LDA gives 4H-ZnS in P63mc (started as P63mc (form 2)) (remark: doubtful: it includes the strain energy of another functional's geometry) an energy relative to the P63mc (form 1) structure of 1.08 meV/atom.

PBEsol gives Zn4Te3Se in Pm-3m a formation energy of -0.20 eV per atom.

PBEsol predicts that B1 cesium chloride (biaxially strained by +2% in the (001) plane) has a calculated smallest direct gap of 4.790 eV. Measurements on unstrained CsCl (CsCl type, Pm-3m) find a band gap of 8.3 eV (mostly low-temperature values).

PBE predicts that Cd2InP in Cmcm has a volume of 26.1 Å³ per atom.

PBEsol gives HfTaMoC3 in P-3m1 (-2.25% [11-20] uniaxial strain) a density of states within about 0.4 eV of the Fermi level of 0.340 states/eV per atom, an energy relative to the unstrained cell of 9.066 meV/atom and a uniaxial stress, positive in tension of -11.05 GPa.

PBE+U gives SrGd2O4 in Pnma a lattice constant a of 10.27 Å, a lattice constant b of 3.492 Å and a lattice constant c of 12.18 Å. In the lab, it shows a = 10.123, b = 3.472, c = 12.048 Å (diffraction, on the paper's own axes).

PET-OMat-S+D3(BJ) (machine-learned potential) predicts that strontium titanate in R3m (biaxially strained by +2.25% in the (11-20) plane) has a volume of 12.4 Å³ per atom. As measured, unstrained SrTiO3 (Pm-3m) has a volume of 11.85 Å³/atom (diffraction).

MACE-MPA-0 (machine-learned potential) gives zinc orthotellurate in R3 a shear modulus (Hill average) of 38.47 GPa, a Young's modulus (Hill average) of 105.9 GPa, an elastic constant C11 of 246.7 GPa, an elastic constant C12 of 141.3 GPa, an elastic constant C13 of 86.38 GPa and an elastic constant C33 of 196.1 GPa.

LDA (VWN) gives PtPd3Ni2Si3 in Amm2 a density of states within about 0.2 eV of the Fermi level of 0.218 states/eV per atom.

PBE predicts that carbon dioxide in P6_222 has a density of 2.958 g/cm³, a mean distance to the nearest neighbour of 1.397 Å, a lattice constant a of 4.287 Å, a lattice constant c of 4.657 Å and a mean distance from the C site to its 4 nearest neighbours of 1.397 Å. Experimentally, CO2 (cubic, Pa-3) has a density of 1.56 g/cm³ (194 K).

SevenNet-0 (machine-learned potential) predicts that nickel monosilicide in Pmmn (biaxially strained by +3.6% in the (010) plane) (remark: doubtful: it relaxed to a cell whose proportions differ from the given one's by over 8%) has a volume of 11.8 Å³ per atom. When unstrained NiSi (Pnma) is measured, the volume is 12.09 Å³/atom (diffraction).

PBEsol+D3(BJ)-ATM predicts that AlCu in P-6m2 (remark: without LO-TO splitting) has a highest zone-center phonon frequency of 333 cm⁻¹.

PBEsol gives AlBN2 in P-4m2 a lattice constant a of 2.796 Å, a lattice constant c of 4.126 Å, a density of 3.389 g/cm³ and a mean distance to the nearest neighbour of 1.693 Å.

PBE0 predicts that Si2GeSn in Pmm2 (+3% [001] uniaxial strain) has a calculated band gap of 1.13 eV.

LDA predicts that Pb2ZrSnO6 in I4mm (remark: without LO-TO splitting) has a highest zone-center phonon frequency of 807 cm⁻¹.

MACE-MPA-0 (machine-learned potential) predicts that Mg4HfSnO8 in P2/m has a lowest optical phonon at the zone centre (negative if imaginary) of 81.41 cm⁻¹.

GW (G0W0@PBE) gives In2SeS in P-3m1 a calculated smallest direct gap of 1.219 eV.

PBEsol predicts that Ga3Al3Sb3Bi2As in Cm (at 4.5 GPa) has a hole mass (harmonic mean over directions) of 0.090 m_e.

HSEsol gives tin nitride in I-43d a calculated smallest direct gap of 1.269 eV. Experimentally, Sn3N4 (γ, spinel, Fd-3m) has a band gap of 1.55 eV.

PET-MAD-S 1.6 (machine-learned potential) gives HgZnSe2 in P6_3mc a formation energy of -0.53 eV per atom.

PET-OMAD-S (machine-learned potential) gives a sheet of C (-2% uniaxial strain in its plane, at right angles to a shortest lattice vector) a lowest optical phonon at the zone centre (negative if imaginary) of 868.8 cm⁻¹.

MACE-MPA-0 (machine-learned potential) predicts that AgBi2 in P2_1/m has an elastic Debye temperature of 106.4 K.

r²SCAN gives Sc3In2N5 in I4/mmm (+1.5% [001] uniaxial strain) a hole mass (harmonic mean over directions) of 0.529 m_e.

PBEsol gives TiNbN2 in R-3m a formation energy of -1.60 eV per atom.

PET-OMat-S (machine-learned potential) gives silver bismuthate in R-3 (+1.2% [0001] uniaxial strain) a volume of 15.5 Å³ per atom. In experiments on unstrained AgBiO3 (R-3), the volume is 14.81 Å³/atom (diffraction).

PBEsol predicts that Li4NCl in R-3m has a volume of 12.3 Å³ per atom.

r²SCAN gives Cs2PtI6 in Fm-3m (+2.4% biaxial strain in the (111) plane, other dimensions held) a mean distance to the nearest neighbour of 3.018 Å, a shortest distance from Cs to its first shell of neighbours of 4.117 Å and a longest distance from Cs to its first shell of neighbours of 4.194 Å.

SevenNet-0 (machine-learned potential) predicts that wurtzite MgO in P63mc has a formation energy of -2.65 eV per atom. When MgO (Fm-3m) is measured, the formation enthalpy is -601.6 kJ/mol (298 K, microcrystal).

PET-OMat-S (machine-learned potential) gives Pd4AuCuSn2 in Amm2 a formation energy of -0.36 eV per atom.

PBE gives Ga5P4As in Imm2 a volume of 21.4 Å³ per atom.

PET-OMat-S (machine-learned potential) predicts that delafossite copper indium oxide in R-3m (biaxially strained by -0.5% in the (10-10) plane) has a lowest optical phonon at the zone centre (negative if imaginary) of 125.7 cm⁻¹.

HSE06@PBE predicts that W2SSeTe2 in P3m1 (at 0.5 GPa) has a calculated smallest direct gap of 1.514 eV.